Calculated properties

At the SevenNet-l3i5 (machine-learned potential) level, trigonal AlO₃Y (space group P3m1) shows a Hill-averaged shear modulus G_H of 40.53 GPa, a Young's modulus (Voigt–Reuss–Hill average) of 104.7 GPa, a stiffness matrix element C11 of 248.1 GPa, a stiffness matrix element C12 of 114.2 GPa, a stiffness matrix element C13 of 49.61 GPa and a stiffness matrix element C33 of 59.24 GPa.
At the optB88-vdW level, rhombohedral As₂PtZn (space group R3m) shows a DOS near E_F (about ±0.2 eV) of 0.540 states/eV per atom and a ⟨v_F⟩ of 5.573 10⁵ m/s.
According to PET-OMat-S (machine-learned potential), orthorhombic ordered In₀.₂Ga₀.₄Al₀.₄P (space group Imm2) (under biaxial strain of -2.4% in the (010) plane) has an energy difference ΔE with respect to the unstrained lattice of 12.26 meV per atom and a ⟨σ_∥⟩ (tension positive) of -3.833 GPa.
At the TPSS level, a sheet of NiI2 shows an E_vac − E_VBM of 5.4 eV.
According to r2SCAN, rhombohedral CaCo₃O₈V (space group R3̄m) has a largest atomic spin magnetic moment of 0.020 μB.
According to rev-vdW-DF2, monoclinic ordered Sn₀.₂₅Ge₀.₇₅Se₀.₅Te₀.₅ (space group Pm) has a cell length a of 4.288 Å, a lattice parameter b of 4.147 Å, a c-axis length of 12.08 Å, a volumetric mass density of 5.825 g/cm3, an average nearest-neighbor distance of 2.703 Å and a conventional unit cell angle β of 95.79 degrees.
At the PBE level, orthorhombic BaCoOS (space group Cmcm) (under biaxial strain of +1% in the (100) plane) shows a maximum first-shell bond length around barium of 3.312 Å and a (100) out-of-plane strain of -0.657 %.
According to PBE, tetragonal CuO₃Pt₂ (space group I4/mmm) (using the CuNi₂O₃ cell parameters) has an average nearest-neighbor distance of 2.036 Å and a mean bond length between the Pt site and its 6 nearest neighbours of 2.100 Å.
At the r2SCAN+SOC level, wurtzite MgTe shows a hole conductivity effective mass (directional harmonic mean) of 0.447 m0.
At the PBEsol level, CSi7 (space group P-4m2) (remark: doubtful) shows a Hill-averaged shear modulus G_H of 64.53 GPa, a Young's modulus (Voigt–Reuss–Hill average) of 161.0 GPa, a stiffness matrix element C11 of 185.8 GPa, a stiffness matrix element C12 of 59.85 GPa, a stiffness matrix element C13 of 70.43 GPa and a stiffness matrix element C33 of 183.3 GPa.
According to PET-MAD-S 1.6 (machine-learned potential), cubic perovskite CaO₃Ti has an incompressibility of 189 GPa. As measured, CaO3Ti (perovskite, Pnma) has a bulk modulus of 177 GPa (adiabatic).
At the Stillinger-Weber (force field) level, Cd2ZnS2Se (space group P3m1) shows a volume per atom of 24 Å^3/atom.
At the PBEsol level, cubic MgPb₃ (space group Pm3̄m) (using the MgIn₃ cell parameters) shows a lowest Γ-point phonon frequency excluding acoustic modes (imaginary reported as negative) of 56.40 cm-1.
At the mBJ level, monoclinic Mn₂MoO₇Ti (space group Cm) (remark: doubtful) shows a conduction-band effective mass of 1.88 m0.
According to PBEsol, CuAu-I-type GaAs₀.₅Sb₀.₅ has an incompressibility of 58 GPa.
At the r2SCAN level, rhombohedral KS₂Y (space group R3̄m) (under biaxial strain of +3% in the (0001) plane) shows an energy difference ΔE with respect to the unstrained lattice of 15.05 meV per atom and a ⟨σ_∥⟩ (tension positive) of 2.995 GPa.
At the PET-MAD-S 1.6 (machine-learned potential) level, monoclinic ordered Ba₀.₂₅Sr₀.₇₅Pb (space group Cm) (under biaxial strain of +0.5% in the (001) plane) shows a volume per atom of 38 Å^3/atom.
According to AM05, cubic H₂Sr (space group Fm3̄m) has a volume per atom of 17 Å^3/atom. As measured, H2Sr (Pnma) has a volume of 14.93 Å³/atom (293 K, diffraction).
According to PBEsol, InGaAlP3 (space group P63mc) (remark: doubtful) has a relative permittivity ε_r (electronic contribution, averaged over directions) of 9.876 and a long-wavelength index of refraction (isotropic average) of 3.143.
At the SevenNet-l3i5 (machine-learned potential) level, BaCaFe2O6 (space group P4/mmm) shows a stiffness matrix element C44 of 57.06 GPa.
According to PBE, cubic Br₆Cs₂PbV (space group Fm3̄m) has a largest atomic spin magnetic moment of 2.458 μB.
According to revPBE, cubic Bi₂Rb (space group Fd3̄m) (under biaxial strain of +2% in the (001) plane) has an energy difference ΔE with respect to the unstrained lattice of 2.269 meV per atom and a ⟨σ_∥⟩ (tension positive) of 0.539 GPa.
According to PBE, rock-salt YN (space group Fm-3m) (+1.6% uniaxial strain along [110], other dimensions held) has an average nearest-neighbor distance of 2.448 Å, a shortest N–X distance (X in the first shell) of 2.448 Å and a maximum first-shell bond length around nitrogen of 2.468 Å.
According to PET-MAD-S 1.6+D3(BJ) (machine-learned potential), cinnabar (HgS) (under biaxial strain of -0.75% in the (101̄0) plane) (remark: without LO-TO splitting) has a highest optical phonon frequency at Γ of 338 cm-1. In experiments on unstrained HgS (cinnabar, P3121), the highest zone-centre phonon is 347.6 cm⁻¹ (powder, Raman spectroscopy).
According to PBE, orthorhombic FeMnNaO₄ (space group Imma) (+0.75% strain applied along the [001] axis) has a cell length a of 5.922 Å, a lattice parameter b of 6.090 Å, a c-axis length of 8.845 Å, a volumetric mass density of 4.119 g/cm3, an average nearest-neighbor distance of 1.978 Å and a shortest Na–X distance (X in the first shell) of 2.153 Å.
At the LDA level, tetragonal ordered GeZr₀.₅Hf₀.₅O₃ (space group P4/mmm) (using the Ge₂ZrTiO₆ cell parameters) shows an average nearest-neighbor distance of 2.131 Å and a mean bond length between the Hf site and its 6 nearest neighbours of 1.971 Å.
At the LDA level, monoclinic MoNbS₄ (space group P2/m) (at 1 GPa) shows a DOS near E_F (about ±0.2 eV) of 0.531 states/eV per atom.
According to PBE0, monoclinic ordered Sn₀.₂₅Ge₀.₇₅Se (space group Pm) (under biaxial strain of +3% in the (001) plane) has a theoretical E_gap of 2.0 eV.
At the PET-OMat-S (machine-learned potential) level, hexagonal CTi (space group P6₃/mmc) (under biaxial strain of -1% in the (101̄0) plane) shows an energy difference ΔE with respect to the unstrained lattice of 2.572 meV per atom and a ⟨σ_∥⟩ (tension positive) of -3.289 GPa.
At the SevenNet-l3i5 (machine-learned potential) level, monoclinic PtS₄W (space group P2/m) (remark: doubtful: it includes the strain energy of another functional's geometry) shows a ΔE_f of -0.4 eV atom⁻¹.
At the r2SCAN level, rock salt GaN (space group Fm3̄m) shows a static dielectric constant κ of 52. In experiments on GaN (hexagonal, P63mc), the static permittivity is 9 (298 K).
At the r2SCAN level, trigonal N₃Nb₂Ru (space group P3̄m1) shows a theoretical E_gap of 0.0 eV.